Calculated properties

Al (Fm-3m); DFT-PBEsol; V/N 16.2 Å^3/atom; vs experiment: volume = 16.60 Å³/atom (diffraction)
C49 ZrSi₂, neutral native Zr interstitial, 30-atom supercell; DFT (r2SCAN); DOS within ~0.4 eV of E_F 0.361 states/eV per atom
NiFe (C2), (100) surface, 6.0 Å film; DFT-PBEsol; mean nearest-neighbour distance 2.429 Å; slab thickness d between the centres of the outermost atoms 4.126 Å; minimum atomic pair distance r_min 2.418 Å
WC-type NbN, Zr substitutional on Nb, 1 out of 18; DFT-PBEsol; DOS within ~0.4 eV of E_F 0.228 states/eV per atom
In₄Sb₃As (P-43m); DFT-PBEsol (remark: doubtful: it includes the strain energy of another functional's geometry); formation energy from the elements -0.08 eV per atom
beta-Si₃N₄, neutral N vacancy (site 2 of 2), 28-site supercell, μ_Si at the Si-rich limit; PBE+D3 (remark: doubtful: it includes the strain energy of another functional's geometry); E_form 3.79 eV
AuCuSn₂ (P-3m1); DFT-PBE (remark: doubtful: it includes the strain energy of another functional's geometry); formation energy from the elements -0.10 eV per atom
Zr₂AlN MAX phase, B substitutional on N, 1 out of 8; DFT-PBE; DOS within ~0.4 eV of E_F 0.380 states/eV per atom
HfGe₂SiO₈ (P2/m); DFT-PBEsol; cell parameter a 4.444 Å; b-axis lattice constant 2.921 Å; unit-cell edge length c 9.002 Å; calculated density 6.818 g/cc; mean nearest-neighbour distance 1.871 Å; average distance between Hf and its 6 nearest neighbours 2.038 Å
AlCu (R-3m), neutral Al vacancy, 32-atom supercell; DFT-PBE; mean radial shift ⟨Δr⟩ of the defect's first neighbours (negative if inward) -0.017 Å; largest displacement of a host atom 0.056 Å
LiAg₃(100) (I4/mmm), film 7.9 angstroms in thickness; DFT (LDA) (remark: doubtful); DOS within ~0.2 eV of E_F 0.451 states/eV per atom
FeCo4 (C2/m), (001) surface, 15.8 Å film; DFT-PBEsol; DOS within ~0.2 eV of E_F 1.041 states/eV per atom; spin polarisation in the vicinity of the Fermi level -64.51 %; largest on-site spin moment 2.466 μ_B
A15 Nb₃Sn, Bi substitutional on Sn, 1 out of 8; DFT-PBE (remark: doubtful: it includes the strain energy of another functional's geometry); ΔE_sub 0.78 eV
PdCrSb2 (P-3m1), (10-10) surface, 10.6 Å film; DFT-PBEsol; mean nearest-neighbour distance 2.687 Å; slab thickness d between the centres of the outermost atoms 9.225 Å; minimum atomic pair distance r_min 2.653 Å
c-BP, Si substitutional on P, 1 out of 27; DFT-PBEsol (remark: doubtful: the moment doesn't fit the electron count, so bands are partly filled on this k-mesh); M_tot per cell 0.748 μ_B; largest on-site spin moment 0.032 μ_B
α-ThSi2-type LaSi₂(100), film 6.4 angstroms in thickness; DFT-PBEsol; surface energy γ 1.17 J/m2
HfTiC₂ (P4/mmm), neutral Ti vacancy, 32-atom supercell; DFT-PBEsol; DOS within ~0.4 eV of E_F 0.266 states/eV per atom
C15 HfZn₂; DFT (r2SCAN) (remark: doubtful); DOS within ~0.4 eV of E_F 0.866 states/eV per atom
CdHgSSe(11-20) (R3m), film 8.4 angstroms in thickness; DFT-PBE; EA 4.42 eV
Hf2ZrSeS5, neutral Hf-on-Zr antisite in a sheet, 36-atom cell; HSE03; valence band maximum below the vacuum level 6.64 eV
Co₃Ni₂Si₁₀ (R-3m); DFT (LDA) (remark: doubtful: it includes the strain energy of another functional's geometry); formation energy from the elements -0.57 eV per atom
Pt3Pd3GeSi2 (P31m), neutral Si vacancy, 27-atom cell, from the pure elements; DFT-PBE; E_form 2.86 eV
Li₅Al₄(11-20) (P-3m1), film 8.9 angstroms in thickness; DFT (r2SCAN); DOS within ~0.2 eV of E_F 0.315 states/eV per atom
MgPb2 (P-6m2), (11-20) surface, 6.9 Å film; EAM (force field); surface energy γ 0.44 J/m2
ZnGeN₂ (R3m), neutral N vacancy (next to 1 Ge and 3 Zn), 28-atom supercell; DFT-PBEsol; mean radial shift ⟨Δr⟩ of the defect's first neighbours (negative if inward) -0.047 Å; largest displacement of a host atom 0.202 Å
Ba₃As₂O₈ (R-3m); SevenNet-0 (machine-learned potential); V/N 16.6 Å^3/atom; vs experiment: volume = 15.63 Å³/atom (diffraction)
LaB₂ (Fmmm); r²SCAN+SOC; calculated band-gap energy 0.00 eV
Ti₂SeS₂Te (P3m1); PBE+D3(BJ); V/N 20.8 Å^3/atom
Mn₂NiO₃ (P-3m1), neutral Mn vacancy, 48-atom supercell; DFT-PBE; calculated widest band gap in the vicinity of the Fermi level 0.220 eV; calculated E_gap (HOMO-LUMO) 0.220 eV
SiS₂ (P2₁/c), freestanding sheet, 1-layer-thick film; MACE-MPA-0+D3(BJ) (machine-learned potential); cleavage energy 0.23 J/m2
WMo₃Se₄S₂Te₂ (Pm); optB88-vdW; formation energy from the elements -0.59 eV per atom
TiNbRu₂(110) (P4/mmm), film 8.7 angstroms in thickness; DFT (LDA); calculated band-gap energy 0.00 eV